DFT results

When Ca2CdO4Zn [I-42m] is calculated with PET-OMat-S (machine-learned potential) (remark: doubtful: it relaxed to a cell whose proportions differ from the given one's by over 8%), the volume is 16 Å³/atom.
When silver aluminum sulfide [R3m] is calculated with DFT-PBEsol, the volume is 18 Å³/atom. In experiments on AgAlS2 (P3m1), the volume is 18.14 Å³/atom (diffraction).
When La2O6PbSn [R3] is calculated with DFT-HSE06, the volume is 16 Å³/atom.
When BaInSr2 [P4mm] is calculated with r²SCAN+SOC, the volume is 47 Å³/atom.
We ran DFT (LDA) on WC-type NbN [P-6m2] (at 7.5 GPa) and found that its volume is 10 Å³/atom. Measurements on NbN (P-6m2) at ambient pressure find a volume of 10.44 Å³/atom (diffraction).
We ran PET-OMat-S+D3(BJ) (machine-learned potential) on C4GeSi4Sn [I-4] (+1.5% strain applied along the [001] axis) and found that its volume is 13 Å³/atom.
We ran r²SCAN+D3(BJ)-ATM on LaAuAgGe2 [I-4m2] and found that its volume is 21 Å³/atom.
When BiCaNa [F-43m] is calculated with DFT (LDA), the volume is 33 Å³/atom.
When Cu3Pt2Y [Imm2] is calculated with DFT-r2SCAN, the volume is 16 Å³/atom.
We ran DFT-PBEsol on Ge3Hf4Nb2SiTa2 [C2] (remark: doubtful: it relaxed to a cell whose proportions differ from the given one's by over 8%) and found that its volume is 18 Å³/atom.
When S3Se3TiZr2 [P1] is calculated with rVV10, the volume is 24 Å³/atom.
When LiN3 [C2/m] is calculated with DFT-HSE06, the volume is 11 Å³/atom.
When Ba2AlBiO6 [Fm-3m] is calculated with DFT-HSE06, the volume is 13 Å³/atom.
When germanium [R-3m] is calculated with LAK, the volume is 20 Å³/atom. In the lab, Ge (Fd-3m) shows a volume of 22.64 Å³/atom (298 K, diffraction).
When Al5As5GaP [P3m1] (-2.4% isotropic strain within the (0001) plane) is calculated with DFT-PBEsol, the volume is 22 Å³/atom.
We ran DFT-r2SCAN on CdCuGaS3 [Cm] and found that its volume is 21 Å³/atom.
We ran DFT-r2SCAN on Al2GaInP4 [Amm2] (+0.5% isotropic strain within the (001) plane) and found that its volume is 22 Å³/atom.
When F6MoPb [R-3] is calculated with vdW-DF (remark: doubtful: it relaxed to a cell whose proportions differ from the given one's by over 8%), the volume is 17 Å³/atom.
When CaNiP2Pd [I-4m2] (+3.6% strain applied along the [001] axis) is calculated with PET-OMat-S (machine-learned potential), the volume is 16 Å³/atom.
When SnSi5C6 [P3m1] (-1.6% biaxial strain in the (0001) plane) is calculated with DFT-r2SCAN, the volume is 11 Å³/atom.
We ran SevenNet-0 (machine-learned potential) on Ag2O2S [Fdd2] and found that its volume is 17 Å³/atom.
We ran r²SCAN+SOC on IrTi5 [Cmmm] and found that its volume is 16 Å³/atom.
We ran DFT-HSE06 on Cu2HgPbS4 [I-42m] (-1% isotropic strain within the (001) plane) and found that its volume is 22 Å³/atom.
We ran DFT-r2SCAN on lanthanum disilicide [P6/mmm] and found that its volume is 22 Å³/atom.